WZ AsIn, ε_biax = -3% in the (0001) plane by PBEsol → lattice constant a 4.170 Å, lattice constant c 7.189 Å, density 5.822 g/cm³, mean distance to the nearest neighbour 2.593 Å, shortest distance from In to its first shell of neighbours 2.593 Å, longest distance from In to its first shell of neighbours 2.630 Å [experimental value: unstrained AsIn (wurtzite, P63mc): a = 4.274 Å; unstrained AsIn (zincblende, F-43m): density 5.69 g/cm³ (300 K)]
fcc Th, fcc (A1) input geometry by LDA → elastic constant C44 64.47 GPa, Poisson's ratio (Hill average) 0.231, longitudinal speed of sound in a polycrystal 3.025 km/s, transverse speed of sound in a polycrystal 1.790 km/s, elastic Debye temperature 190.2 K [experimental value: C44 47.8 GPa (single crystal, 300 K, ultrasonic resonance and pulse-echo), Poisson's ratio 0.27 (α), longitudinal speed of sound 2850 m/s (fcc), transverse speed of sound 1.6 km/s, Debye temperature 165 K (low-temperature limit)]